Within DFT (PBEsol), Nb substituting for Hf in HfTa5N6 (P-3m1) (1 in 4) is found to have a density of states within about 0.4 eV of the Fermi energy of 0.280 states/eV per atom.
Within r2SCAN meta-GGA, the Va_Ga[0] defect in Ga2AgSe4 (P-42m) (28-atom cell) is found to have a density of states within about 0.4 eV of the Fermi energy of 0.354 states/eV per atom.
Within DFT (PBEsol), Br substituting for B in Co20Al3B6 (Fm-3m) (1 in 6) is found to have a density of states within about 0.4 eV of the Fermi energy of 1.083 states/eV per atom, a spin polarisation near the Fermi level of -39.61 % and a max. atomic spin moment m_s of 1.217 μB.
The Ni_Ru[0] defect (next to 9 Al, 1 Ni and 4 Ru) in Al6AgNiRu2 (Amm2) (30-atom cell) was studied in optB86b-vdW, where its density of states within about 0.4 eV of the Fermi energy equals 0.298 states/eV per atom.
Ga3Cu3Ti2Hf (Amm2) was studied in HSE06 hybrid DFT, where its density of states within about 0.4 eV of the Fermi energy equals 0.303 states/eV per atom and its ΔE_mix vs. P-62m HfCuGa and P-62m TiCuGa equals 5.062 meV/atom.
Within DFT (PBEsol), the Zn_Fe defect in Al5FeHf (P4/mmm) (1 in 4) is found to have a density of states within about 0.4 eV of the Fermi energy of 0.387 states/eV per atom.
Within WC, Cu4La3P4 (Immm) is found to have a density of states within about 0.4 eV of the Fermi energy of 0.386 states/eV per atom.
Within r2SCAN+D3(BJ), a neutral Zr-on-Ti antisite (site 1 of 4) in ZrTi4NbN6 (P3m1) (48-atom cell) (remark: doubtful: the cells may differ in a second way, such as a distortion that only some of them made, so their differences needn't come from the stated change) is found to have a density of states within about 0.4 eV of the Fermi energy of 0.382 states/eV per atom.
Within WC, inverse Heusler Fe2CoSi (F-43m) is found to have a density of states within about 0.4 eV of the Fermi energy of 0.594 states/eV per atom, a spin polarisation near the Fermi level of 3.70 % and a max. atomic spin moment m_s of 2.544 μB.
The Va_Sc[0] defect in Zn3ScMg (P21/m) (40-atom cell) was studied in HSE06 hybrid DFT, where its density of states within about 0.4 eV of the Fermi energy equals 0.394 states/eV per atom.
Within N12, the Ba_Sr defect (next to 10 Ag and 8 Zn) in Zn5Ag5Sr2 (Pmmm) (1 in 4) is found to have a density of states within about 0.4 eV of the Fermi energy of 0.442 states/eV per atom.
The Be_Si defect in Ta2Si (I4/mcm) (6.25% Be) was studied in HSE06 hybrid DFT, where its density of states within about 0.4 eV of the Fermi energy equals 0.415 states/eV per atom.
Within optB88-vdW, rock salt ScSe (Fm-3m) is found to have a density of states within about 0.4 eV of the Fermi energy of 0.673 states/eV per atom.
Within PBEsol+SOC, L10 PtFe (P4/mmm) is found to have a density of states within about 0.4 eV of the Fermi energy of 0.809 states/eV per atom, a max. atomic spin moment m_s of 2.811 μB and a magnitude of the largest atomic orbital magnetic moment of 0.063 μB. In the lab, it shows an ordered moment of 2.8 μB (for Fe, by neutron diffraction, on a bulk sample).
AlZn3Pd4Sr2 (P-4m2) was studied in DFT (PBEsol), where its density of states within about 0.4 eV of the Fermi energy equals 0.362 states/eV per atom.
Within BLYP, a neutral O interstitial in CaMnRhP2 (I-4m2) (25-atom cell) is found to have a density of states within about 0.4 eV of the Fermi energy of 0.456 states/eV per atom.
The In_Si defect in Ti5Ge2Si (Fmmm) (1 in 4) was studied in r2SCAN meta-GGA, where its density of states within about 0.4 eV of the Fermi energy equals 1.020 states/eV per atom.
Within r2SCAN+SOC, La2YBiTe2 (C2) is found to have a density of states within about 0.4 eV of the Fermi energy of 0.569 states/eV per atom.
The Ga_In defect (site 1 of 2) in In4BSb5 (Cm) (1 in 12) was studied in DFT-LDA, where its density of states within about 0.4 eV of the Fermi energy equals 0.077 states/eV per atom.
Within r2SCAN meta-GGA, the Nb_Ta[0] defect (next to 8 W) in ordered Ta0.75Nb0.25W2 (P3m1) (36-atom cell) is found to have a density of states within about 0.4 eV of the Fermi energy of 0.482 states/eV per atom.
The Ag_Ni defect (site 4 of 5) in Ni5Pd2Co (R3m) (20% Ag) was studied in mTASK, where its density of states within about 0.4 eV of the Fermi energy equals 0.968 states/eV per atom, its spin polarisation near the Fermi level equals -72.24 %, its total magnetic moment per cell equals 5.744 μB and its max. atomic spin moment m_s equals 2.142 μB.
The Va_Ge[0] defect in tetragonal GeP (32-atom cell) was studied in r2SCAN meta-GGA, where its density of states within about 0.4 eV of the Fermi energy equals 0.245 states/eV per atom.
Within rMS-RPBEl, the H_i[0] defect in Ir2WV (P4/mmm) (32-atom cell) is found to have a density of states within about 0.4 eV of the Fermi energy of 0.705 states/eV per atom.
Rh5NiMg5P (C2/m) (middle pair) was studied in r2SCAN meta-GGA, where its density of states within about 0.4 eV of the Fermi energy equals 0.299 states/eV per atom and its E_int of the pair (< 0 for attraction) equals -0.007 eV.